r2SCAN run on MgZr3N (Pmmm, #47) finished: volume = 19.1 A^3/atom
PBEsol run on ZnGeO3 (R32) finished: volume = 9.8 A^3/atom
vdW-DF run on Ca2La2O2S3 (C2/m, #12) finished: volume = 24.5 A^3/atom
PET-OMat-S (machine-learned potential) run on CaO2 (calcium peroxide) (Cmcm, #63), -1.5% biaxial strain in the (001) plane finished: volume = 14.2 A^3/atom
r2SCAN run on TaAu (P4/nmm, #129) finished: volume = 17.5 A^3/atom
PBEsol run on Au2HgSiS3Se (Cm) finished: volume = 22.1 A^3/atom
PET-OMAD-S (machine-learned potential) run on Ca4SbTe2Cl (I4/mmm, #139) finished: volume = 30.0 A^3/atom
PET-OMat-S (machine-learned potential) run on Ni2Co3Pd (P-6m2, #187), -1% biaxial strain in the (11-20) plane finished: volume = 11.6 A^3/atom
rev-vdW-DF2 run on PtPd2 (Cmcm), -1.5% uniaxial strain along [001] finished: volume = 15.2 A^3/atom
LDA run on Na2CdPb (F-43m, #216) finished: volume = 23.2 A^3/atom; vs experiment: volume 25.22 Å³/atom (diffraction)
MACE-MPA-0+D3(BJ) (machine-learned potential) run on ZnSiO3 (zinc metasilicate) (Amm2, #38) finished: volume = 13.2 A^3/atom; vs experiment: ZnSiO3 (C2/c): volume 11.05 Å³/atom (diffraction)
SG4 run on FeSi2 (P4/mmm) finished: volume = 12.2 A^3/atom; vs experiment: volume 12.47 Å³/atom (diffraction)
r2SCAN run on BaNiZn (P6_3/mmc, #194) finished: volume = 24.6 A^3/atom
r2SCAN+D3(BJ)-ATM run on 2H-gallium phosphide, +1.5% biaxial strain in the (10-10) plane finished: volume = 20.5 A^3/atom; vs experiment: unstrained GaP (F-43m): volume 20.24 Å³/atom (diffraction)
HSE12+SOC run on BaSr3Bi2O (Immm, #71) finished: volume = 33.2 A^3/atom
r2SCAN run on LaNbO4 (lanthanum niobate) (I4_1/a, #88) finished: volume = 14.2 A^3/atom; vs experiment: LaNbO4 (C2/c): volume 13.95 Å³/atom (diffraction)
r2SCAN run on Ba3PtO4 (I4/mmm, #139) finished: volume = 18.2 A^3/atom
r2SCAN run on SrZrF6 (Fm-3m) finished: volume = 21.8 A^3/atom
PBEsol run on Zn2Sn2Se3Te (Cm) finished: volume = 26.2 A^3/atom
rVV10 run on HfZrPtS6 (P3m1, #156) finished: volume = 21.7 A^3/atom
PBEsol run on BeZnGe2As4 (I-4) finished: volume = 20.9 A^3/atom
HSE06 run on Li3LaAs2 (P-3m1) finished: volume = 19.0 A^3/atom
EAM (force field) run on ZrTi2Pd (P4/mmm, #123) (remark: doubtful: it relaxed to a cell whose proportions differ from the given one's by over 8%) finished: volume = 18.5 A^3/atom
r2SCAN+rVV10 run on CaSnI4 (C2/m, #12) finished: volume = 40.6 A^3/atom